TiTa₃V₂N₆ [R32]
functional: PET-OMat-S (machine-learned potential)
C44: 122.7 GPa
Poisson's ratio from the Hill-averaged bulk and shear moduli: 0.299
polycrystalline P-wave velocity: 6.974 km/s
vt (polycrystal): 3.736 km/s
Debye temperature (elastic): 579.0 K

Cd₄HgSeTe₄ [I-4]
functional: r2SCAN0+SOC
atomic volume: 33 A^3/atom

BaLaGa4 [P6/mmm]
functional: r²SCAN
formation enthalpy: -0.7 eV per atom

ZrVCu [Imma]
functional: PET-OMat-S (machine-learned potential)
Voigt–Reuss–Hill shear modulus: 44.27 GPa
VRH Young's modulus: 117.8 GPa
Poisson's ratio from the Hill-averaged bulk and shear moduli: 0.331
polycrystalline P-wave velocity: 4.962 km/s
vt (polycrystal): 2.495 km/s
Debye temperature (elastic): 330.5 K

In₆AsP₂Sb₃ [C2/m]
functional: HISS
electronic density of states near the Fermi level (within about 0.4 eV): 0.361 states/eV per atom
ΔE_mix vs. R-3m In₂AsSb and R-3m In₂PSb: 0.826 meV/atom

Hf₄IrAu [P4/mmm], uniaxial strain ∥ [001]: +3%, transverse dimensions constant
functional: GGA-PBEsol
lowest Γ-point phonon frequency excluding acoustic modes (imaginary reported as negative): 60.76 cm^-1

body-centered cubic V, -0.75% axial strain in the [111] direction
functional: GGA-PBEsol
phonon-limited basal-plane resistivity at 300 K: 24.37 uOhm cm
phonon contribution to the c-axis resistivity at 300 K: 24.38 uOhm cm
electron-phonon coupling strength λ: 1.618
conduction-electron mean free path at 300 K: 1.583 nm
measured: unstrained V (Im-3m): resistivity = 19.7 μΩ cm (293 K); unstrained V (bcc, Im-3m): resistivity = 20 μΩ cm (298 K), electron–phonon coupling constant = 0.6

Ti₃Mo₂Si₂C₇ [R3m]
functional: r²SCAN
calculated band-gap energy: 0.0 eV

B2 PdCu [Pm-3m]
functional: r²SCAN
electronic density of states near the Fermi level (within about 0.4 eV): 1.080 states/eV per atom

SrIn₂Se₄ [I422]
functional: GGA-PBEsol
formation enthalpy: -0.9 eV per atom

KAlSiO₄ [I-4]
functional: LDA
calculated Eg^dir: 4.852 eV

TaRu5Si4 [P4/mmm], +1.5% biaxial strain in the (110) plane, other dimensions held
functional: r2SCAN+SOC
remark: doubtful
energy difference ΔE with respect to the unstrained lattice: 10.69 meV/atom

RbScTe₂ [R-3m]
functional: r²SCAN
lowest Γ-point phonon frequency excluding acoustic modes (imaginary reported as negative): 67.83 cm^-1
average electronic part of the relative permittivity: 6.885
polarization-averaged long-wavelength refractive index: 2.624

HfTiAu2 [P4mm], at 2.5 GPa
functional: r²SCAN
dilatation ΔV/V: -1.569 %

CoGaAl₂ [Cmcm]
functional: HSE
electronic density of states near the Fermi level (within about 0.2 eV): 0.225 states/eV per atom

CdPb₃S₃Se [Pmmm]
functional: r²SCAN
remark: without LO-TO splitting
highest-frequency Γ mode without LO–TO splitting: 205 cm^-1

GaAl₄N₅ [Immm], +1.5% axial strain in the [010] direction
functional: r²SCAN
energy difference ΔE with respect to the unstrained lattice: 1.832 meV/atom
uniaxial stress (tension positive): 4.689 GPa

Sc₂RuAl [Fm-3m]
functional: GGA-PBEsol
formation enthalpy: -0.5 eV per atom

CaNiLiGa [R3m], on the lattice of SrNiLiGa
functional: M11-L
remark: doubtful
average electron speed at the Fermi level: 3.644 10⁵ m/s

NiCu₂Sn [Amm2]
functional: r²SCAN
formation enthalpy: 0.0 eV per atom
measured: NiCu2Sn (alloy, Fm-3m): formation enthalpy = -56.39 kJ/mol, or -0.1461 eV/atom (298 K, tin solution drop calorimetry)

BiSeBr [P63mc]
functional: r2SCAN+D3(BJ)
lowest Γ-point phonon frequency excluding acoustic modes (imaginary reported as negative): 17.98 cm^-1

TaNb₂VN₄ [Pmm2]
functional: WC
calculated band-gap energy: 0.0 eV

Pd₂CuSn₂ [C2/m]
functional: MACE-MPA-0 (machine-learned potential)
atomic volume: 19 A^3/atom

TaW₂Mo [Imm2]
functional: r²SCAN
remark: doubtful: differences from other cells or methods may come from unequal k-meshes, smearings or other settings
lowest Γ-point phonon frequency excluding acoustic modes (imaginary reported as negative): 150.9 cm^-1

NaHg₂AlS₄ [I-42m]
functional: GGA-PBEsol
mh* (harmonic average over directions): 0.617 m_e
Voigt–Reuss–Hill shear modulus: 14.66 GPa
VRH Young's modulus: 40.04 GPa
C11: 72.73 GPa
C12: 47.32 GPa

Pb2Zn2BiSbF2 [P4mm]
functional: PET-MAD-S 1.6 (machine-learned potential)
C11: 88.38 GPa
C12: 28.79 GPa
C13: 35.08 GPa
C33: 58.36 GPa
C44: -7.00 GPa

Sn₂GeSi [Pmm2], pressure: 0.5 GPa
functional: r²SCAN
lattice parameter a: 4.230 Å
lattice parameter b: 4.283 Å
c lattice constant: 6.098 Å
crystal density: 5.082 g/cm3
nearest-neighbor distance averaged over all atoms: 2.551 Å
shortest Si–neighbor distance in the first coordination shell: 2.483 Å

Na2Li2PtO4 [C2/m]
functional: r²SCAN
crystal density: 5.258 g/cm3
nearest-neighbor distance averaged over all atoms: 2.016 Å
lattice parameter a: 10.52 Å
lattice parameter b: 3.161 Å
c lattice constant: 7.735 Å
β angle of the conventional unit cell: 128.4 deg

YZnAs [P-6m2]
functional: PET-OMat-S (machine-learned potential)
bulk elastic modulus: 72 GPa

CaPd2AsP3 [Imm2], +1.2% biaxial strain in the (001) plane
functional: r²SCAN
atomic volume: 20 A^3/atom

LiTiTe₂ [P-3m1]
functional: r²SCAN
crystal density: 5.380 g/cm3
nearest-neighbor distance averaged over all atoms: 2.859 Å
lattice parameter a: 4.003 Å
c lattice constant: 6.896 Å
average distance from the Ti site to its 6 nearest neighbors: 2.833 Å

Sc₂InN₃ [Cmcm]
functional: GGA-PBEsol
lowest Γ-point phonon frequency excluding acoustic modes (imaginary reported as negative): 119.4 cm^-1
isotropic average of the lattice thermal conductivity tensor at 300 K: 13.01 W m-1 K-1
orientation-averaged phonon thermal conductivity at 300 K for isotopically pure material: 13.02 W m-1 K-1